{"compound": "LiNiMn2O6", "space_group": "C2/m", "method": "DFT-r2SCAN", "maximum atomic magnetic moment μ_max [Bohr magnetons]": 2.47, "net magnetization [T]": 0.00}
{"compound": "Mn3CoSb2Te2", "space_group": "P2/m", "method": "r²SCAN+rVV10", "maximum atomic magnetic moment μ_max [Bohr magnetons]": 4.05, "net magnetization [T]": 0.91, "abs((N_↑ − N_↓)/(N_↑ + N_↓)) at EF [%]": 33, "energy advantage of parallel spin alignment over the best alternative arrangement [meV per magnetic atom]": 5}
{"compound": "ZnMnCaSb2", "space_group": "P-3m1", "method": "DFT-r2SCAN", "maximum atomic magnetic moment μ_max [Bohr magnetons]": 4.23, "net magnetization [T]": 0.00, "abs((N_↑ − N_↓)/(N_↑ + N_↓)) at EF [%]": 0.0, "energy advantage of parallel spin alignment over the best alternative arrangement [meV per magnetic atom]": -234}
{"compound": "VOHF", "space_group": "Pmn21", "method": "DFT-r2SCAN", "maximum atomic magnetic moment μ_max [Bohr magnetons]": 2.24, "net magnetization [T]": 0.00, "energy advantage of parallel spin alignment over the best alternative arrangement [meV per magnetic atom]": -33.3}
{"compound": "AgAs2O6", "space_group": "C2/m", "method": "DFT-r2SCAN", "maximum atomic magnetic moment μ_max [Bohr magnetons]": 0.46, "net magnetization [T]": 0.00, "energy advantage of parallel spin alignment over the best alternative arrangement [meV per magnetic atom]": -52}
{"compound": "GaNiTi", "space_group": "P63/mmc", "method": "DFT-r2SCAN", "maximum atomic magnetic moment μ_max [Bohr magnetons]": 0.37, "net magnetization [T]": 0.00, "abs((N_↑ − N_↓)/(N_↑ + N_↓)) at EF [%]": 0.0, "energy advantage of parallel spin alignment over the best alternative arrangement [meV per magnetic atom]": -4.4}
{"compound": "FeCuRbF7", "space_group": "Pc", "method": "r²SCAN+U", "maximum atomic magnetic moment μ_max [Bohr magnetons]": 4.02, "net magnetization [T]": 0.00, "energy advantage of parallel spin alignment over the best alternative arrangement [meV per magnetic atom]": -131}
{"compound": "GdPdBi", "space_group": "F-43m", "method": "DFT-r2SCAN", "maximum atomic magnetic moment μ_max [Bohr magnetons]": 7.07, "net magnetization [T]": 0.00, "energy advantage of parallel spin alignment over the best alternative arrangement [meV per magnetic atom]": -9}
{"compound": "V2F5", "space_group": "C2/c", "method": "r²SCAN+U", "maximum atomic magnetic moment μ_max [Bohr magnetons]": 2.19, "net magnetization [T]": 0.66, "energy advantage of parallel spin alignment over the best alternative arrangement [meV per magnetic atom]": 1.8}
{"compound": "Ir5VSc2B2", "space_group": "P4/mbm", "method": "DFT-PBE", "maximum atomic magnetic moment μ_max [Bohr magnetons]": 0.67, "net magnetization [T]": 0.07, "abs((N_↑ − N_↓)/(N_↑ + N_↓)) at EF [%]": 29, "energy advantage of parallel spin alignment over the best alternative arrangement [meV per magnetic atom]": 3}
{"compound": "NiTcF6", "space_group": "I4/m", "method": "r²SCAN+U", "maximum atomic magnetic moment μ_max [Bohr magnetons]": 1.77, "net magnetization [T]": 0.51, "energy advantage of parallel spin alignment over the best alternative arrangement [meV per magnetic atom]": 1}
{"compound": "AlSc2", "space_group": "P-62m", "method": "DFT-r2SCAN", "remark": "the magnetic order is undecided", "maximum atomic magnetic moment μ_max [Bohr magnetons]": 0.30, "net magnetization [T]": 0.19, "abs((N_↑ − N_↓)/(N_↑ + N_↓)) at EF [%]": 8, "energy advantage of parallel spin alignment over the best alternative arrangement [meV per magnetic atom]": 2}
{"compound": "NiGdSi2", "space_group": "Cmcm", "method": "DFT-r2SCAN", "maximum atomic magnetic moment μ_max [Bohr magnetons]": 7.08, "net magnetization [T]": 0.00, "abs((N_↑ − N_↓)/(N_↑ + N_↓)) at EF [%]": 0.0, "energy advantage of parallel spin alignment over the best alternative arrangement [meV per magnetic atom]": -7}
{"compound": "Ca3ZnN4", "space_group": "P4/mmm", "method": "DFT-r2SCAN", "maximum atomic magnetic moment μ_max [Bohr magnetons]": 0.25, "net magnetization [T]": 0.00, "abs((N_↑ − N_↓)/(N_↑ + N_↓)) at EF [%]": 0.0, "energy advantage of parallel spin alignment over the best alternative arrangement [meV per magnetic atom]": -45}
{"compound": "Ni2Y3", "space_group": "Cmmm", "method": "DFT-r2SCAN", "maximum atomic magnetic moment μ_max [Bohr magnetons]": 0.13, "net magnetization [T]": 0.06, "abs((N_↑ − N_↓)/(N_↑ + N_↓)) at EF [%]": 3, "energy advantage of parallel spin alignment over the best alternative arrangement [meV per magnetic atom]": 20}
{"compound": "V2MnO6", "space_group": "I4/mmm", "method": "DFT-PBE", "maximum atomic magnetic moment μ_max [Bohr magnetons]": 3.60, "net magnetization [T]": 0.00, "energy advantage of parallel spin alignment over the best alternative arrangement [meV per magnetic atom]": -27}
{"compound": "NiLa2Sr6C", "space_group": "P-3m1", "method": "DFT-r2SCAN", "maximum atomic magnetic moment μ_max [Bohr magnetons]": 0.39, "net magnetization [T]": 0.00, "abs((N_↑ − N_↓)/(N_↑ + N_↓)) at EF [%]": 8}
{"compound": "EuRbCl3", "space_group": "Pnma", "method": "DFT-r2SCAN", "maximum atomic magnetic moment μ_max [Bohr magnetons]": 6.87, "net magnetization [T]": 0.49, "energy advantage of parallel spin alignment over the best alternative arrangement [meV per magnetic atom]": 1}
{"compound": "MoTaTiO6", "space_group": "P-31m", "method": "r²SCAN+U", "maximum atomic magnetic moment μ_max [Bohr magnetons]": 1.72, "net magnetization [T]": 0.35}
{"compound": "Al8Fe4Ca", "space_group": "I4/mmm", "measured": "ordered moment = 0.714 μB (for Fe, 4 K, neutron powder diffraction)", "method": "DFT-r2SCAN", "maximum atomic magnetic moment μ_max [Bohr magnetons]": 2.12, "net magnetization [T]": 0.48, "abs((N_↑ − N_↓)/(N_↑ + N_↓)) at EF [%]": 34, "energy advantage of parallel spin alignment over the best alternative arrangement [meV per magnetic atom]": 26}
{"compound": "Mn3KO6", "space_group": "Cmcm", "method": "DFT-r2SCAN", "maximum atomic magnetic moment μ_max [Bohr magnetons]": 3.19, "net magnetization [T]": 0.00, "energy advantage of parallel spin alignment over the best alternative arrangement [meV per magnetic atom]": -39}
{"compound": "Mo2MnO7", "space_group": "R-3m", "method": "r²SCAN+U", "remark": "the magnetic order is undecided", "maximum atomic magnetic moment μ_max [Bohr magnetons]": 4.21, "net magnetization [T]": 0.27, "energy advantage of parallel spin alignment over the best alternative arrangement [meV per magnetic atom]": -0.2}
{"compound": "CrNiKF6", "space_group": "Imma", "method": "DFT-r2SCAN", "maximum atomic magnetic moment μ_max [Bohr magnetons]": 2.37, "net magnetization [T]": 0.09, "energy advantage of parallel spin alignment over the best alternative arrangement [meV per magnetic atom]": -12}
{"compound": "W2Cs3Br9", "space_group": "R3m", "method": "DFT-r2SCAN", "maximum atomic magnetic moment μ_max [Bohr magnetons]": 1.32, "net magnetization [T]": 0.00, "energy advantage of parallel spin alignment over the best alternative arrangement [meV per magnetic atom]": -176}
{"compound": "Cu3FeSnS5", "space_group": "C222", "method": "DFT-r2SCAN", "maximum atomic magnetic moment μ_max [Bohr magnetons]": 3.40, "net magnetization [T]": 0.00, "energy advantage of parallel spin alignment over the best alternative arrangement [meV per magnetic atom]": -362}
{"compound": "Fe6SiP2", "space_group": "P-62m", "method": "DFT-PBE", "maximum atomic magnetic moment μ_max [Bohr magnetons]": 2.27, "net magnetization [T]": 1.08, "abs((N_↑ − N_↓)/(N_↑ + N_↓)) at EF [%]": 58, "energy advantage of parallel spin alignment over the best alternative arrangement [meV per magnetic atom]": 19}
{"compound": "CrNaK2F6", "space_group": "P4/mmm", "method": "r²SCAN+U", "maximum atomic magnetic moment μ_max [Bohr magnetons]": 2.37, "net magnetization [T]": 0.00, "energy advantage of parallel spin alignment over the best alternative arrangement [meV per magnetic atom]": -6}
{"compound": "EuTe", "space_group": "F-43m", "measured": "EuTe (NaCl type, Fm-3m): ordered moment = 6.94 μB (for Eu, extrapolated to 0 K)", "method": "r²SCAN+rVV10", "maximum atomic magnetic moment μ_max [Bohr magnetons]": 6.91, "net magnetization [T]": 0.84, "energy advantage of parallel spin alignment over the best alternative arrangement [meV per magnetic atom]": 3}
{"compound": "ilmenite MnCoO3", "measured": "saturation magnetisation = 0.161 T (ilmenite, 298 K)", "method": "DFT-r2SCAN", "maximum atomic magnetic moment μ_max [Bohr magnetons]": 2.47, "net magnetization [T]": 0.00, "energy advantage of parallel spin alignment over the best alternative arrangement [meV per magnetic atom]": -110}
{"compound": "Co2FeMn2Ge", "space_group": "P-3m1", "method": "DFT-r2SCAN", "maximum atomic magnetic moment μ_max [Bohr magnetons]": 3.20, "net magnetization [T]": 1.34, "abs((N_↑ − N_↓)/(N_↑ + N_↓)) at EF [%]": 100, "energy advantage of parallel spin alignment over the best alternative arrangement [meV per magnetic atom]": 29.8}
{"compound": "Mo2UB6", "space_group": "Immm", "method": "DFT-r2SCAN", "maximum atomic magnetic moment μ_max [Bohr magnetons]": 1.83, "net magnetization [T]": 0.00, "abs((N_↑ − N_↓)/(N_↑ + N_↓)) at EF [%]": 0.0, "energy advantage of parallel spin alignment over the best alternative arrangement [meV per magnetic atom]": -42}
{"compound": "Nb3NaSe6", "space_group": "P-62m", "method": "r²SCAN+rVV10", "remark": "the magnetic order is undecided", "maximum atomic magnetic moment μ_max [Bohr magnetons]": 0.40, "net magnetization [T]": 0.00, "abs((N_↑ − N_↓)/(N_↑ + N_↓)) at EF [%]": 0.0, "energy advantage of parallel spin alignment over the best alternative arrangement [meV per magnetic atom]": 0.0}